K3GdF6 (space group P21/c) by r²SCAN => net magnetic moment 0.70 μB per atom
CaAlSiN3 (space group Cc) by r2SCAN+rVV10 => volume 11.6 Å³ per atom
cubic NV by rVV10 => calculated band gap 0.00 eV [lab value: band gap 0 eV (NaCl type, a metal, no gap)]
double perovskite Ba<sub>2</sub>O<sub>6</sub>WZn by SCAN => formation energy -2.70 eV per atom
NaBa2Cu3S5 (space group C2/m) by r2SCANh => lattice constant a 16.538 Å, lattice constant b 5.530 Å, lattice constant c 10.394 Å, cell angle β 98.48 degrees
MgAgAs-type ErPdSb by OFR2 => lattice constant a 6.469 Å [lab value: a = 6.472 Å (single crystal, single-crystal X-ray diffraction)]
EuZn2P2 (space group P-3m1) by r2SCANh => net magnetic moment 1.40 μB per atom [lab value: saturation moment per atom 1.36 μB (trigonal CaAl2Si2-type, single crystal, 2 K, SQUID magnetisation isotherm)]
orthorhombic CaO<sub>6</sub>Ta<sub>2</sub> by HSEsol => calculated least direct gap 5.14 eV
perovskite CuF<sub>3</sub>K (space group I4/mcm, no. 140) by PBE+D3 (remark: the highest of several in any direction) => LO phonon at Γ 477 cm⁻¹
B<sub>4</sub>C (space group Cm, no. 8) by r2SCAN0 => volume 7.1 Å³ per atom
Ce<sub>3</sub>Ga<sub>3</sub>Ge<sub>2</sub>O<sub>10</sub>S<sub>3</sub> (space group P-62c, no. 190) by vdW-DF2 => formation energy -2.29 eV per atom
F<sub>6</sub>Rb<sub>2</sub>Zr (space group P-3m1, no. 164) by HSE => calculated least direct gap 9.21 eV